Simulation summary

LaAgPb (space group P6$_{3}$mc) was studied in PET-OMat-S (machine-learned potential), where its energy of formation equals -0.5 eV per atom.
CaY$_{3}$ (space group P6$_{3}$/mmc) was studied in SevenNet-l3i5 (machine-learned potential), where its energy of formation equals 0.1 eV per atom.
Within PET-OMat-S (machine-learned potential), Cs2BaCd2S4 (space group C2/m) is found to have an energy of formation of -1.2 eV per atom.
Within DFT (LDA), PtSeTe (space group P$\bar{3}$m1) (remark: doubtful: it includes the strain energy of another functional's geometry) is found to have an energy of formation of -0.4 eV per atom.
Within DFT (r2SCAN), Y$_{5}$GaSe$_{4}$ (space group I4/m) (remark: doubtful: it includes the strain energy of another functional's geometry) is found to have an energy of formation of -1.8 eV per atom.
Within DFT (PBEsol), ReCoSi (space group P$\bar{6}$2m) is found to have an energy of formation of -0.4 eV per atom.
W$_{2}$AlInO$_{8}$ (space group Pmmm) was studied in DFT (PBEsol), where its energy of formation equals -2.0 eV per atom.
Within PET-OMAD-S (machine-learned potential), Mg$_{2}$ZrTi (space group P4mm) is found to have an energy of formation of 0.0 eV per atom.
Sr$_{2}$CaMgCl$_{8}$ (space group Immm) was studied in DFT (LDA) (remark: doubtful: it includes the strain energy of another functional's geometry), where its energy of formation equals -2.5 eV per atom.
Within hybrid DFT (HSE06), Sr$_{4}$HfTiO$_{8}$ (space group Cmmm) is found to have an energy of formation of -3.3 eV per atom.
Within AM05, Ba$_{2}$Sb$_{2}$O$_{7}$ (space group Cmcm) (remark: doubtful: it includes the strain energy of another functional's geometry) is found to have an energy of formation of -1.9 eV per atom.
Within rVV10, TaMoS$_{3}$Te (space group P2/m) is found to have an energy of formation of -0.8 eV per atom.
Within SCAN+rVV10, W$_{3}$Ni$_{2}$N (space group P4$_{1}$32) (remark: doubtful: it includes the strain energy of another functional's geometry) is found to have an energy of formation of -0.2 eV per atom.
Within hybrid DFT (HSE06), Fe$_{4}$Co$_{7}$Pt$_{3}$ (space group P4mm) is found to have an energy of formation of -0.4 eV per atom.
Within BLYP, Au$_{2}$Ag$_{8}$InSn (space group P$\bar{1}$) (remark: doubtful: it includes the strain energy of another functional's geometry) is found to have an energy of formation of 0.1 eV per atom.
Within DFT (r2SCAN), WMoSi$_{2}$C$_{4}$ (space group P3m1) is found to have an energy of formation of 0.1 eV per atom.
Within DFT (r2SCAN), Zn$_{4}$Ge$_{4}$Te$_{3}$Se (space group P3m1) is found to have an energy of formation of 0.1 eV per atom.
Within SevenNet-0 (machine-learned potential), Mn$_{4}$NiAuN$_{2}$ (space group P$\bar{6}$m2) is found to have an energy of formation of -0.1 eV per atom.
La$_{3}$Ag$_{2}$NiGaSn$_{2}$ (space group Amm2) was studied in hybrid DFT (HSE06), where its energy of formation equals -0.6 eV per atom.
Within hybrid DFT (HSE06), Ti$_{2}$Zn$_{5}$Si (space group Pbam) (remark: doubtful: it includes the strain energy of another functional's geometry) is found to have an energy of formation of -0.3 eV per atom.
Within MACE-MPA-0 (machine-learned potential), BaZn2AlGe (space group I4mm) is found to have an energy of formation of -0.3 eV per atom.
La$_{2}$NTe (space group P4/nmm) was studied in MACE-MPA-0 (machine-learned potential), where its energy of formation equals -1.5 eV per atom.
Within DFT (PBEsol), RuIrNi$_{2}$Al$_{4}$ (space group R$\bar{3}$m) is found to have an energy of formation of -0.7 eV per atom.
ZrTi3C2S2 (space group P3m1) was studied in DFT (LDA) (remark: doubtful: it includes the strain energy of another functional's geometry), where its energy of formation equals -1.5 eV per atom.
Hf3Nb2Mo3C4 (space group P3m1) was studied in hybrid DFT (HSE06), where its energy of formation equals -0.2 eV per atom.
Within SOGGA, Ba2TiO4 (space group P21/c) (remark: doubtful: it includes the strain energy of another functional's geometry) is found to have an energy of formation of -3.1 eV per atom. In the lab, it shows a formation enthalpy of -2243 kJ/mol.
Within PET-OMat-S (machine-learned potential), Pb$_{4}$CdS$_{5}$ (space group I4) is found to have an energy of formation of -0.5 eV per atom.
Mg$_{2}$Zn$_{3}$Al$_{2}$ (space group C2/m) was studied in DFT (r2SCAN), where its energy of formation equals 0.0 eV per atom.
Zr$_{3}$Nb$_{3}$Sn$_{2}$Pb (space group P$\bar{6}$2m) was studied in hybrid DFT (HSE06), where its energy of formation equals -0.2 eV per atom.
Within SevenNet-l3i5 (machine-learned potential), keatite (SiO$_{2}$) is found to have an energy of formation of -2.8 eV per atom. In the lab, SiO2 (P3221) shows a formation enthalpy of -910.6 kJ/mol (298.15 K, CODATA key value).
Within DFT (PBEsol), Ti2Nb3Ru5 (space group C2/m) is found to have an energy of formation of -0.4 eV per atom.
Within hybrid DFT (HSE06), SrInAlGe$_{2}$ (space group P3m1) (remark: doubtful: it includes the strain energy of another functional's geometry) is found to have an energy of formation of -0.4 eV per atom.